Q: What does GW (G0W0@r2SCAN) give for a Ba-on-Ca substitution in monoclinic CaV2O5 (space group P2_1/m, no. 11) (sublattice concentration 1/4) (remark: doubtful)?
A: The calculated widest gap near the Fermi level is 2.545 eV.

As measured, undoped Sb4O5Br2 (P21/c) has a band gap of 3.4 eV (powder, UV-vis absorption edge).
Task: estimate the DFT (LDA) result for a neutral missing Sb atom (3-fold site) in monoclinic Sb4O5Br2 (space group P2_1/c, no. 14) (supercell of 44 atoms).
Answer: calculated widest gap near the Fermi level 1.293 eV and calculated gap between filled and empty levels 0.023 eV

Q: What does evGW0@r2SCAN give for a neutral missing O atom (site 6 of 8) in trigonal Sn12GeSiO16 (space group P3m1, no. 156) (supercell of 30 atoms)?
A: The calculated widest gap near the Fermi level is 1.791 eV and the calculated gap between filled and empty levels is 1.791 eV.

Q: What does DFT-HSE06 give for S substituting for Se (site 1 of 2) in YCu2BiO2Se2 (space group P4mm) (1 in 8)?
A: The calculated widest gap near the Fermi level is 1.429 eV and the calculated gap between filled and empty levels is 1.429 eV.

Task: estimate the DFT-HSE06 result for a neutral Sc antisite on the In site (site 1 of 2) in trigonal ScInAlN3 (space group P3m1, no. 156) (supercell of 36 atoms).
Answer: calculated widest gap near the Fermi level 2.561 eV and calculated gap between filled and empty levels 2.561 eV

Task: estimate the optB88-vdW result for a neutral Al vacancy (site 3 of 3) in GaAlAs2 (space group P3m1) (36-atom cell) (remark: doubtful).
Answer: calculated widest gap near the Fermi level 0.416 eV

When Ga2AlN3 (alloy, P63mc) is measured, the band gap is 4.09 eV (film, photoluminescence peak).
Task: estimate the PBEsol+D3(BJ) result for a Sn-on-Ga substitution (site 1 of 2) in trigonal Ga2AlN3 (space group P31m, no. 157) (sublattice concentration 1/12).
Answer: calculated widest gap near the Fermi level 2.212 eV and calculated gap between filled and empty levels 0.000 eV

Q: What does DFT-HSE06 give for a Hf-on-Ti substitution in ilmenite NiTiO3 (space group R-3, no. 148) (sublattice concentration 1/8) (remark: not the ground state)?
A: The calculated widest gap near the Fermi level is 4.094 eV, the calculated gap between filled and empty levels is 4.094 eV, the net spin moment of the cell is 16 μB and the largest spin moment on one atom is 1.742 μB.

Task: estimate the DFT-HSE06 result for a neutral missing C atom (site 6 of 7) in monoclinic Si5C7 (space group Pm, no. 6) (supercell of 24 atoms).
Answer: calculated widest gap near the Fermi level 0.413 eV and calculated gap between filled and empty levels 0.413 eV

Q: What does DFT-HSE06 give for neutral interstitial H in orthorhombic Al2NP (space group Pmn2_1, no. 31) (supercell of 32 atoms) (remark: doubtful)?
A: The calculated widest gap near the Fermi level is 0.690 eV, the net spin moment of the cell is 0.500 μB and the largest spin moment on one atom is 0.110 μB.

Q: What does DFT-HSE06 give for a Sc-on-Nb substitution in rhombohedral KNbO3 (sublattice concentration 1/7)?
A: The calculated widest gap near the Fermi level is 2.971 eV, the calculated gap between filled and empty levels is 0.000 eV and the largest spin moment on one atom is 0.122 μB.

As measured, undoped NiF2 (P42/mnm) has a band gap of 9.0 eV.
Q: What does BEEF-vdW give for a Cl-on-F substitution in rutile NiF2 (space group P4_2/mnm, no. 136) (sublattice concentration 1/16)?
A: The calculated widest gap near the Fermi level is 1.319 eV and the calculated gap between filled and empty levels is 1.319 eV.

Q: What does r2SCAN+D4 give for a neutral Zn vacancy (site 3 of 3) in Mg2Zn5O7 (space group Imm2) (28-atom cell)?
A: The calculated widest gap near the Fermi level is 1.568 eV and the calculated gap between filled and empty levels is 0.000 eV.

In experiments on undoped TaNO (P21/c), the band gap is 2.5 eV (approximate value).
Q: What does DSH give for a Co-on-Ta substitution in baddeleyite-type TaNO (sublattice concentration 1/8) (remark: doubtful)?
A: The calculated widest gap near the Fermi level is 1.626 eV.

Measurements on AgAlO2 (Pna21) find a band gap of 2.83 eV.
Task: estimate the DFT-HSE06 result for orthorhombic AgAlO2.
Answer: calculated widest gap near the Fermi level 2.376 eV and calculated gap between filled and empty levels 2.376 eV

Task: estimate the r2SCANh result for trigonal HgZn2STe2 (space group P3m1, no. 156).
Answer: calculated widest gap near the Fermi level 0.568 eV and calculated gap between filled and empty levels 0.568 eV